Calculated properties

crystal	symmetry	case	functional	remark	result	experiment
R-Nb2O5	C2/m, no. 12	-2% [001] uniaxial strain	HISS	without LO-TO splitting	highest optical phonon frequency at Γ 853 cm^-1	unstrained Nb2O5 (N, C2/m): highest zone-centre phonon 995 cm⁻¹ (298 K)
tetragonal GaAlPSb	P-4m2, no. 115	-	GGA-PBEsol	without LO-TO splitting	highest optical phonon frequency at Γ 395 cm^-1	-
WC-type NbN	-	-	mBEEF	-	mean atomic volume 10.7 Å³ per atom	volume 10.44 Å³/atom (diffraction)
orthorhombic intermetallic MnCo2Bi	Immm, no. 71	-	MACE-MPA-0 (machine-learned potential)	-	highest Γ-point phonon frequency of the simulation cell 199.5 cm^-1	-
orthorhombic intermetallic MgIr3	Imm2, no. 44	3 GPa	r²SCAN	-	wavenumber of the lowest-lying optical phonon at the Brillouin zone centre (negative if imaginary) 122.2 cm^-1	-
orthorhombic InGa4P3As2	Imm2, no. 44	-	vdW-DF-cx	doubtful: it includes the strain energy of another functional's geometry	formation energy from the elements -0.30 eV/atom	-
rhombohedral HfSnPtSe6 (hafnium tin platinum selenide)	R3, no. 146	-	PET-OMat-S+D3(BJ) (machine-learned potential)	-	mean atomic volume 23.7 Å³ per atom	-
trigonal Li2Nb2Se3Te	P3m1, no. 156	-	DFT-LDA	-	calculated electronic band gap 0.51 eV	-
GeSi3	P3m1	at 2 GPa	B1WC	-	calculated lowest direct band-gap energy E_dir 1.546 eV	-
HfAu4Si	Cmmm	-	PET-MAD-S 1.6 (machine-learned potential)	-	mean atomic volume 17.6 Å³ per atom	-
SrTiN2	I-42d	-	r²SCAN	-	static εr 17.2	-
cubic intermetallic FeAu7	Fm-3m, no. 225	-	BEEF-vdW	not the ground state	magnetization M 0.39 μB per atom	-
tetragonal intermetallic FeRh3AlGa	I4/mmm, no. 139	-	PBEsol+SOC	-	density of states N(E) averaged over approximately EF ± 0.4 eV 0.558 states/eV per atom; maximum spin magnetic moment on a single atom 3.150 Bohr magnetons; magnitude of the largest atomic orbital magnetic moment 0.051 Bohr magnetons	-
SrOs2O6	P-31m	-	revTPSS	-	mean atomic volume 14.2 Å³ per atom	-
hexagonal HfVP (hafnium vanadium phosphide)	P-62m, no. 189	-	r²SCAN	doubtful	formation energy from the elements -1.12 eV/atom	-
Cu5InP	P4/mmm	-	GGA-PBEsol	-	density of states N(E) averaged over approximately EF ± 0.2 eV 0.275 states/eV per atom; Voigt–Reuss–Hill shear modulus 47.45 GPa; VRH-averaged elastic modulus E 127.4 GPa; second-order elastic constant C11 204.9 GPa; second-order elastic constant C12 90.64 GPa; second-order elastic constant C13 108.8 GPa	-